Calculated properties

crystal  space group  system  functional  remark  result  measured
MgInAlO4  R3m  [0001] axis strained uniaxially by +2.4%  SevenNet-l3i5 (machine-learned potential)  -  volume 11.7 Å^3/atom  -
BaCu2As2  C2/m  -  PBE  -  density of electronic states g(E) within roughly 0.2 eV on either side of the Fermi level 0.450 states/eV per atom  -
K2TaSbO6  P4/mmm  at 4 GPa  SCAN  -  computed band-gap energy 1.37 eV  -
Cd5Zn5S2Se8  Cm  -  PET-MAD-S 1.6 (machine-learned potential)  -  softest optical mode frequency at q = 0 (negative if unstable) 27.93 1/cm  -
RuCo2PdSi8  Pmmm  -  MACE-MPA-0 (machine-learned potential)  without LO-TO splitting  top zone-centre optical mode 360 1/cm  -
Ag3In3SnSb  Pmm2  ε = +2.4% along [010], all other strain components zero  vdW-DF-cx  -  computed band-gap energy 0.00 eV  -
wurtzite HgS  -  hexagonal wurtzite as starting point  Stillinger-Weber (force field)  -  volume 25.1 Å^3/atom  HgS (F-43m): volume = 25.05 Å³/atom (diffraction)
Fe3Co3Ni4  P4mm  -  PBE  -  formation energy from the elements -0.03 eV per atom  -
Sc2InHf2N5  R-3m  -  r2SCAN  doubtful: it includes the strain energy of another functional's geometry  formation energy from the elements -1.74 eV per atom  -
ordered Ba0.5Sr0.5Au5  P6/mmm  ε = +1.6% along [0001], all other strain components zero  PBEsol+D3(BJ)  -  density of electronic states g(E) within roughly 0.4 eV on either side of the Fermi level 0.358 states/eV per atom  -
ordered Ta0.25Nb0.75Se2  P2/m  -  GFN1-xTB (tight binding)  -  density of electronic states g(E) within roughly 0.4 eV on either side of the Fermi level 1.239 states/eV per atom  -
YHF2  P4/mmm  -  r2SCAN  doubtful: it includes the strain energy of another functional's geometry  formation energy from the elements -3.05 eV per atom  -
GeBi2STe3  -  2D slab  HSE06  -  computed direct gap Eg,dir 0.749 eV  -
ordered CsCl0.25Br0.75  Cmmm  -0.5% (001) biaxial strain  PBE+D4  doubtful  direction-averaged hole mass mh (harmonic mean) 1.624 mₑ  -
orthorhombic tridymite (SiO2)  C222_1  [100] axis strained uniaxially by -1.2%  non-SCC DFTB (tight binding)  -  volume 13.7 Å^3/atom  unstrained SiO2 (C2221): volume = 15.08 Å³/atom (diffraction)
TaSiC2  P3m1  -  PBEsol  -  softest optical mode frequency at q = 0 (negative if unstable) 62.62 1/cm  -
AgHP2O6  R32  -  PBEsol+D3(BJ)  doubtful  density of electronic states g(E) within roughly 0.2 eV on either side of the Fermi level 0.108 states/eV per atom  -
BiAlS3  R3c  at 0.5 GPa  PBEsol  -  computed band-gap energy 1.29 eV  -
Ru4Rh  I4/mmm  -  PBE  -  density of electronic states g(E) within roughly 0.2 eV on either side of the Fermi level 1.087 states/eV per atom; intraband plasma frequency ωp (isotropic average) 8.244 eV; ħω_p,ab 8.720 eV; c-axis Drude plasma frequency 7.199 eV; product of resistivity and electron mean free path, averaged over directions 4.724 10⁻¹⁶ Ω m²; (ρλ)_ab 4.201 10⁻¹⁶ Ω m²  -
KMgSb  P63mc  -  PET-OMat-S (machine-learned potential)  -  volume 40.3 Å^3/atom  KMgSb (P4/nmm): volume = 31.65 Å³/atom (diffraction)
Mg4MnNi  P6_222  -  PBE  -  unit-cell edge length a 5.240 Å; unit-cell parameter c 14.01 Å  -
CdBrI  -  2D slab  PBEsol  doubtful  E_vac − E_CBM 3.86 eV  -
Ag2Cu2Al  R3m  [0001] axis strained uniaxially by +2.4%  rSCAN  doubtful: the k-mesh, or the interpolation on it, may be too coarse  density of electronic states g(E) within roughly 0.2 eV on either side of the Fermi level 0.268 states/eV per atom  -
TaNbMo4P6  Cm  -3% biaxial strain in the (100) plane  r2SCAN  doubtful: the average over energy may be far from the value at the Fermi level itself, and can even change the other way  density of electronic states g(E) within roughly 0.4 eV on either side of the Fermi level 0.415 states/eV per atom  -
Ca2PbHfO6  I4/m  -  PBEsol  -  volume 13.3 Å^3/atom  -
TiO2-B  -  +2.4% (001) biaxial strain  LDA  doubtful  direction-averaged hole mass mh (harmonic mean) 4.259 mₑ  unstrained TiO2 (anatase, I41/amd): hole mass = 0.8 m_e
VReS2Te2  P-6m2  -0.75% biaxial strain in the (0001) plane  rev-vdW-DF2  -  density of electronic states g(E) within roughly 0.2 eV on either side of the Fermi level 0.684 states/eV per atom; energy difference ΔE with respect to the unstrained lattice 1.048 meV per atom; average in-plane stress (tensile positive) -1.321 GPa  -
Sc2Sb2SeSTe4  Imm2  -  PBE  doubtful  density of electronic states g(E) within roughly 0.2 eV on either side of the Fermi level 0.470 states/eV per atom  -
CuCo  P-6m2  -  MACE-MPA-0 (machine-learned potential)  -  G_VRH 59.22 GPa; aggregate Young's modulus Y (VRH) 158.4 GPa; elastic stiffness constant C11 278.5 GPa; elastic stiffness constant C12 175.1 GPa; elastic stiffness constant C13 74.32 GPa; elastic stiffness constant C33 273.1 GPa  -
Mg3ZnTe4  Cmmm  +3% uniaxial strain along [001], other dimensions held  HSE06@PBE  -  computed band-gap energy 0.75 eV  -
CrN  P-6m2  -  WC  -  density of electronic states g(E) within roughly 0.2 eV on either side of the Fermi level 0.657 states/eV per atom; Fermi velocity averaged over the Fermi surface 3.526 10⁵ m/s  -
PdAuGe2  Pmn2_1  -  SCAN  -  formation energy from the elements -0.26 eV per atom  -